## CNZr<sub>4</sub> (Cmmm)
PET-OMAD-S (machine-learned potential) results
mean atomic volume: 16 Å3/atom

## BCNa (P6<sub>3</sub>/mmc), +1.5% biaxial strain in the (0001) plane
r2SCAN results
mean atomic volume: 10 Å3/atom

## Gd<sub>2</sub>InOSc (P4/mmm)
BEEF-vdW results
remark: not the ground state
computed band gap E<sub>g</sub>: 0.0 eV

## Ca<sub>3</sub>N<sub>2</sub> (P6<sub>3</sub>/mmc)
HSE06 results
computed E<sub>g</sub>^dir: 2.324 eV
measured: Ca3N2 (α, anti-bixbyite, Ia-3): band gap = 1.55 eV

## CaHfPt<sub>2</sub> (P4/mmm)
r2SCAN results
density of states within about 0.2 eV of the Fermi energy: 0.506 states/eV per atom
mean Fermi speed: 6.004 10⁵ m/s
polarization-averaged intraband plasma energy: 5.500 eV
ab-plane unscreened plasma frequency: 5.769 eV
c-axis Drude plasma frequency: 4.916 eV
directionally averaged resistivity–mean free path product: 11.76 10⁻¹⁶ Ω m²

## Bi<sub>2</sub>Fe<sub>2</sub>O<sub>7</sub> (C2/m)
PBEsol results
elastic Debye temperature θ<sub>D</sub>: 256.5 K
density of states within about 0.4 eV of the Fermi energy: 0.242 states/eV per atom
spin polarization near E<sub>F</sub>: 72.57 %

## NiGe (P213)
PBEsol results
mean atomic volume: 13 Å3/atom
measured: NiGe (Pnma): volume = 13.40 Å³/atom (diffraction)

## Sr2LaYAg2Se6 (Cm)
PBEsol results
hole eff. mass (directional harmonic avg.): 0.324 mₑ
modulus of rigidity (Hill average): 24.98 GPa
isotropic Young's modulus in the Voigt–Reuss–Hill (VRH) scheme: 64.66 GPa
ν<sub>H</sub>: 0.294
polycrystalline longitudinal sound velocity: 3.839 km s⁻¹

## Al<sub>3</sub>AsPSb (Cm), at 1.5 GPa
HSE06 results
computed E<sub>g</sub>^dir: 1.431 eV

## Ca<sub>2</sub>MgZn<sub>3</sub> (R-3m)
PBEsol results
mean atomic volume: 21 Å3/atom

## CdI2-type Te<sub>2</sub>V, -3% biaxial strain in the (0001) plane
PBEsol+DMFT results
computed band gap E<sub>g</sub>: 0.0 eV

## CaPdAl6 (P4/mmm)
r2SCAN results
mean atomic volume: 19 Å3/atom